DFT results

r2SCAN+U gives orthorhombic Ti2DyNaO6 (space group Pmn2_1) a shear modulus of 93 GPa and an E-modulus of 238 GPa.
DFT-r2SCAN gives the (100) face of tetragonal NiMg3 (space group P4_2/mnm) (spin-restricted) a work function of 3.67 eV.
r2SCAN+DMFT at 600 K with a fixed double counting predicts that rhombohedral Co15Mn2Th2 (space group R-3m) has a relative DMFT spectral weight of the magnetic ions at the poorer gap edge (taken as 0 for no gap or a gap set by a wide band) of 0.00 %.
DFT-r2SCAN gives elpasolite InKRb2F6 a net spin moment of 0.00 μ_B/atom.
DFT-r2SCAN gives the (112) face of monoclinic BiSrO3 an E_surf of 0.71 J m-2.
DFT-r2SCAN predicts that Zr4CuGe (space group I422) has a density of 7.06 g/cm^3, an energy above the convex hull of competing phases of 28 meV per atom, an energy of cohesion of 5.53 eV atom⁻¹ and a DOS(E_F) of 1.22 per eV per atom.
DFT-r2SCAN gives triclinic Ni8GeSi7 (space group P-1) a density of 6.35 g/cm^3, an energy above the convex hull of competing phases of 12 meV per atom, an energy of cohesion of 5.06 eV atom⁻¹ and a DOS(E_F) of 0.26 per eV per atom.
DFT-r2SCAN gives tetragonal TaBa2O4 (space group I4/mmm) a density of 7.70 g/cm^3, an energy of cohesion of 6.39 eV atom⁻¹ and a DOS(E_F) of 0.29 per eV per atom.
DFT-r2SCAN predicts that tetragonal Al4Co5Si (space group P4/mmm) has a formation energy from the elements of -0.52 eV atom⁻¹.
DFT-HSE06 predicts that orthorhombic RuCuO4 (space group Pnc2) has a net spin moment of 0.00 μ_B/atom.
DFT-r2SCAN predicts that the (312) face of tetragonal Ga4Co2Mn (space group P4/mmm) has an E_surf of 1.56 J m-2.
DFT-r2SCAN predicts that the (100) face of tetragonal BeNa3H5 (space group I4/mcm) has an E_surf of 0.34 J m-2.
DFT-r2SCAN predicts that rhombohedral Cr3AlMg2S8 (space group R-3m) has a max. atomic moment of 2.79 Bohr magnetons, a saturation magnetization of 0.00 T and an energy by which FM order is favored over the best competing order of -5 meV per magnetic atom.
DFT-r2SCAN gives rhombohedral Nb3O (space group R-3c) a density of 8.22 g/cm^3, an energy above the convex hull of competing phases of 142 meV per atom, an energy of cohesion of 6.50 eV atom⁻¹ and a DOS(E_F) of 0.62 per eV per atom.
LAK gives KZnP (space group P63/mmc) a cell volume per atom of 24.6 Å³/atom. When it is measured, the volume is 24.48 Å³/atom (diffraction).
DFT-r2SCAN gives the (112) surface of MnPt (space group P4/mmm) a work function of 4.41 eV.
DFT-r2SCAN predicts that CsNiO2 (space group C2/m) has a formation energy from the elements of -1.33 eV atom⁻¹.
DFT-r2SCAN predicts that orthorhombic NbCaO3 (space group Pnma) has a shear modulus of 83 GPa and an E-modulus of 215 GPa.
DFT-r2SCAN gives the (132) face of orthorhombic Co3Mn2Si (space group Cmmm) a work function of 4.55 eV.
DFT-r2SCAN gives trigonal CsAsTeO6 (space group P312) a formation energy from the elements of -1.40 eV atom⁻¹.
HSE06, with r2SCAN's spin-orbit correction predicts that Na2GeS3 (space group P21/c) has a calculated cell absorber E_g of 3.68 eV.
DFT-r2SCAN predicts that hexagonal NiTc3 (space group P6_3/mmc) has a cell volume per atom of 13.2 Å³/atom.
r2SCAN+DMFT at 600 K with a fixed double counting, paramagnetic predicts that orthorhombic FeMn2B2 (space group Cmmm) (double counting: fixed, bands: r2scan, kelvin: 600) has a band gap of the paramagnetic state from DMFT of 0.0 eV, a DMFT local moment m_loc on long timescales of 1.81 Bohr magnetons and a largest instantaneous local magnetic moment along one axis from DMFT of 2.33 Bohr magnetons.
DFT-r2SCAN gives B1 gallium mononitride a cell volume per atom of 9.4 Å³/atom. Measurements on GaN (P63mc) find a volume of 11.52 Å³/atom (diffraction).